orthorhombic Si5Sn3 in Cmm2 by PET-OMat-S (machine-learned potential) → lowest zone-centre optic mode frequency (negative when imaginary) 55.33 cm⁻¹
wurtzite GaSb by PET-OMAD-S+D3(BJ) (machine-learned potential) → lowest zone-centre optic mode frequency (negative when imaginary) 36.46 cm⁻¹
Cr3FeAs4 in P2/m by PET-OMat-S (machine-learned potential) → lowest zone-centre optic mode frequency (negative when imaginary) -100.2 cm⁻¹
orthorhombic Ge8Pb3Si5 in Pmm2 by PET-MAD-S 1.6 (machine-learned potential) → lowest zone-centre optic mode frequency (negative when imaginary) 23.28 cm⁻¹
trigonal GeSi5 in P-3m1 by PET-OMAD-S (machine-learned potential) → lowest zone-centre optic mode frequency (negative when imaginary) 52.18 cm⁻¹
ZrS2, sheet by GFN1-xTB (tight binding) → lowest zone-centre optic mode frequency (negative when imaginary) 164.3 cm⁻¹
tetragonal GeMoO4 in I-4m2, under 6 GPa by SevenNet-0+D3(BJ) (machine-learned potential) → lowest zone-centre optic mode frequency (negative when imaginary) 142.9 cm⁻¹
rutile GeO2 in P42/mnm, uniaxial [001] strain of -1.2% by DFT (PBEsol) → lowest zone-centre optic mode frequency (negative when imaginary) 146.9 cm⁻¹, mean electronic dielectric constant ε∞ 4.345, n_avg (long-wavelength limit, mean over directions) 2.084; vs experiment: unstrained GeO2 (P42/mnm): electronic permittivity = 4.1 (in the basal plane); unstrained GeO2 (tetragonal, rutile, P42/mnm): refractive index = 2.05
Hg5S2Se2Te in Imm2 by Stillinger-Weber (force field) → lowest zone-centre optic mode frequency (negative when imaginary) 37.83 cm⁻¹
orthorhombic O2Si in Ama2, +1% equibiaxial strain in (100) by DFT (PBEsol) → lowest zone-centre optic mode frequency (negative when imaginary) 40.26 cm⁻¹, mean electronic dielectric constant ε∞ 2.184, n_avg (long-wavelength limit, mean over directions) 1.478; vs experiment: unstrained O2Si (phase not stated): electronic permittivity = 2.3 (from n squared); unstrained O2Si (quartz, P3121): refractive index = 1.553 (at 589.3 nm, 293 K)
CdZn3S4 in Amm2 by PBE+D4 → lowest zone-centre optic mode frequency (negative when imaginary) -28.25 cm⁻¹
trigonal AlAsGa2N2 in P3m1 by PET-OMat-S (machine-learned potential) → lowest zone-centre optic mode frequency (negative when imaginary) 86.85 cm⁻¹
orthorhombic Mg3O4Zn in Imm2, uniaxial [100] strain of -1% by DFT (PBE) → lowest zone-centre optic mode frequency (negative when imaginary) 161.0 cm⁻¹, mean electronic dielectric constant ε∞ 3.344, n_avg (long-wavelength limit, mean over directions) 1.829
tetragonal PbSeSnTe in P4/mmm by PET-OMAD-S (machine-learned potential) → lowest zone-centre optic mode frequency (negative when imaginary) -78.39 cm⁻¹
S2W, isolated sheet, biaxially strained in plane by +1.6% by PET-OMat-S (machine-learned potential) → lowest zone-centre optic mode frequency (negative when imaginary) 283.0 cm⁻¹
orthorhombic GeO4Sn in Cmmm, +2% equibiaxial strain in (001) by PET-OMat-S (machine-learned potential) → lowest zone-centre optic mode frequency (negative when imaginary) 106.3 cm⁻¹
tetragonal CePb2S6W in P4/mmm by SevenNet-0 (machine-learned potential) → lowest zone-centre optic mode frequency (negative when imaginary) -102.8 cm⁻¹
LiTaNCl in P-6m2 by PET-OMat-S (machine-learned potential) → lowest zone-centre optic mode frequency (negative when imaginary) 16.41 cm⁻¹
rhombohedral HfO8SiSn2 in R3m by PET-MAD-S 1.6 (machine-learned potential) → lowest zone-centre optic mode frequency (negative when imaginary) -155.3 cm⁻¹
In2SbAs in P3m1 by PET-MAD-S 1.6 (machine-learned potential) → lowest zone-centre optic mode frequency (negative when imaginary) 33.06 cm⁻¹
monoclinic Ge3Si in C2/m, +1.6% equibiaxial strain in (100) by Tersoff (force field) → lowest zone-centre optic mode frequency (negative when imaginary) 161.7 cm⁻¹
Mg4TiN4 in P-43m by DFT (PBEsol) → lowest zone-centre optic mode frequency (negative when imaginary) 199.0 cm⁻¹, mean electronic dielectric constant ε∞ 6.306, n_avg (long-wavelength limit, mean over directions) 2.511, birefringence (ne − no) 0.000
trigonal GaInP2 in P3m1, -1.2% equibiaxial strain in (0001) by PET-MAD-S 1.6 (machine-learned potential) → lowest zone-centre optic mode frequency (negative when imaginary) 65.33 cm⁻¹
AlN by r2SCAN+rVV10 → lowest zone-centre optic mode frequency (negative when imaginary) 249.3 cm⁻¹
tetragonal Al5Sn2 in I4/mmm by SevenNet-l3i5 (machine-learned potential) → lowest zone-centre optic mode frequency (negative when imaginary) -39.06 cm⁻¹
ferroelectric NNaO2, uniaxial [010] strain of +1.6% by CHGNet 0.3.0 (machine-learned potential) → lowest zone-centre optic mode frequency (negative when imaginary) 57.94 cm⁻¹
tetragonal Ag2AlCo in P4/mmm, under 2 GPa by EAM (force field) → lowest zone-centre optic mode frequency (negative when imaginary) 116.2 cm⁻¹
ferroelectric LiO3Ta by DFT (PBEsol) → lowest zone-centre optic mode frequency (negative when imaginary) 140.4 cm⁻¹
tetragonal FeGdInO4 in I4mm by PET-OMat-S (machine-learned potential) → lowest zone-centre optic mode frequency (negative when imaginary) -46.29 cm⁻¹
orthorhombic GeO8SiZr2 in Cmm2, lattice fixed to that of HfZr2SiO8 by DFT (PBE) → lowest zone-centre optic mode frequency (negative when imaginary) -83.77 cm⁻¹, mean electronic dielectric constant ε∞ 4.969, n_avg (long-wavelength limit, mean over directions) 2.229
rhombohedral I2Mg in R-3m, -0.8% equibiaxial strain in (0001) by PBE+D4 → lowest zone-centre optic mode frequency (negative when imaginary) 64.94 cm⁻¹
monoclinic O8Ru3Ti in P2/m by DFT (PBEsol) → lowest zone-centre optic mode frequency (negative when imaginary) -110.5 cm⁻¹